Computed values

| Compound | Symmetry | Case | experimental value | Method | Remark | Result |
|---|---|---|---|---|---|---|
| PdPt2SbTe | P2_1/m | - | - | SCAN | doubtful: the cells may differ in a second way, such as a distortion that only some of them made, so their differences needn't come from the stated change | mean density of states in a window of roughly ±0.2 eV centred on EF 0.435 states/eV per atom |
| AuCuBi2O2S2 | P-4m2 | constrained to the AgCuBi2O2S2 lattice | - | r²SCAN+D3(BJ) | - | electron effective mass 0.28 m_e |
| MnCr2GeS6 | R3 | R3 order with 38% unlike pairs | - | r²SCAN-L | doubtful: it includes the strain energy of another functional's geometry | E − E(R3 order, 100% unlike pairs) -4.797 meV per atom |
| Hf2S (dihafnium sulfide) | P6_3/mmc | - | a = 3.37, c = 11.79 Å (anti-2Ha-NbS2 type), density = 11 g/cm³ (x-ray) | r2SCAN meta-GGA | - | a 3.382 Å; c-axis length 11.74 Å; theoretical density 11.11 g/cm³; average nearest-neighbour interatomic distance 2.627 Å; minimum first-shell distance around Hf 2.627 Å; longest Hf bond length in the first coordination shell 2.627 Å |
| Nb2MoO6 | P-31c | - | - | DFT (PBEsol) | - | mean density of states in a window of roughly ±0.4 eV centred on EF 0.596 states/eV per atom; E − E(P-31m order, 67% unlike pairs) -81.55 meV per atom |
| NaTe | P6_3/mmc | at 0.5 GPa | - | DFT (PBEsol) | - | bulk modulus B0 27 GPa |
| MnV2S2Se2 | C2/m | spins parallel | - | HSE12s | - | calculated bandgap 0.0 eV |
| Sc5PSe4 | I4/m | - | - | SCAN | - | mean density of states in a window of roughly ±0.2 eV centred on EF 0.467 states/eV per atom |
| HfZrTiN2 | Cm | - | - | r2SCAN meta-GGA | - | mean density of states in a window of roughly ±0.2 eV centred on EF 0.389 states/eV per atom |
| NbCr5 | Cmmm | - | - | DFT (PBEsol) | - | mean density of states in a window of roughly ±0.2 eV centred on EF 0.634 states/eV per atom |
| Y3Pt2AuIn3 | P-62m | - | - | DFT (PBEsol) | - | bulk modulus B0 105 GPa |
| CoNi | Pmma | - | Co0.5Ni0.5 (alloy, Fm-3m): saturation moment per atom = 1.14 μB | r2SCAN meta-GGA | - | net magnetization 1.3 μ_B/atom |
| Ni4PtAl3 | P4/mmm | - | - | PET-OMat-S (machine-learned potential) | - | single-crystal elastic constant C44 115.5 GPa; Poisson's ratio (Voigt–Reuss–Hill average) 0.318; longitudinal sound velocity vl (polycrystalline) 5.640 km s⁻¹; polycrystalline shear wave velocity 2.914 km s⁻¹; elastic Debye temperature θD 420.9 K |
| Pb2Cd3S4Se | R3m | - | - | r2SCAN meta-GGA | - | calculated bandgap 1.1 eV |
| SbB7P6As2 | P3m1 | - | - | r2SCAN meta-GGA | - | V/N 14 Å³ per atom |
| NaSr2Fe2N3 | Cc | - | - | HSE06 hybrid DFT | - | calculated minimum direct band gap 1.763 eV; largest single-site spin moment (m_max) 3.075 μ_B |
| Cd3S2Se | R3m | - | - | DFT (PBEsol) | - | V/N 26 Å³ per atom |
| Co2Ni2CuAl5 | P2/m | - | - | DFT-LDA | doubtful: it includes the strain energy of another functional's geometry | E_form -0.6 eV/atom |
| ZrIr | P4/mmm | - | - | DFT-LDA | - | single-crystal elastic constant C13 213.6 GPa; single-crystal elastic constant C33 329.5 GPa; single-crystal elastic constant C44 62.29 GPa; Poisson's ratio (Voigt–Reuss–Hill average) 0.396; longitudinal sound velocity vl (polycrystalline) 4.637 km s⁻¹; polycrystalline shear wave velocity 1.925 km s⁻¹ |
| kesterite-type CZGS | - | uniaxial strain ε = -3% along [110] | unstrained Cu2ZnGeS4 (I-4): refractive index = 2.65 (at 886 nm, variable-angle spectroscopic ellipsometry) | TASK | - | strong-absorption onset (α = 10 μm⁻¹) 2.118 eV; reflectivity at 589 nm 27.98 %; n(589 nm) 3.180; imaginary part of the refractive index at 589 nm 0.438; n(193 nm) 2.424; imaginary part of the refractive index at 193 nm 1.162 |
| IrRh2Fe3Co2 | Fmmm | - | - | PBEsol+DMFT | - | maximum long-time d-shell magnetic moment in the paramagnetic phase 2.095 μ_B; max. instantaneous d moment 2.542 μ_B |
| NbNi2Pt3Al2 | P3m1 | - | - | r2SCAN meta-GGA | - | V/N 14 Å³ per atom |
| Fe6CoNi5 | P2/m | at 6 GPa | - | DFT (PBEsol) | - | net magnetization 1.6 μ_B/atom |
| MgZn5S6 | C222 | - | - | DFT (PBEsol) | - | electron effective mass 0.18 m_e |